Calculations on AlGaZn<sub>2</sub>Ce [Imm2, orthorhombic] with GGA-PBEsol yield a volume of 18.3 Å³ per atom.

With DFT-LDA, we obtain for GaPOS<sub>3</sub> [P1, triclinic] a volume of 19.6 Å³ per atom.

As measured, unstrained Ti6O (P-31m) has a volume of 15.43 Å³/atom (diffraction). With GFN1-xTB (tight binding), we obtain for Ti6O [P-31m] (+1.2% uniaxial strain along [0001]) a volume of 15.9 Å³ per atom.

Calculations on Fe7Ni [Im-3m] with SevenNet-0 (machine-learned potential) yield a volume of 11.8 Å³ per atom.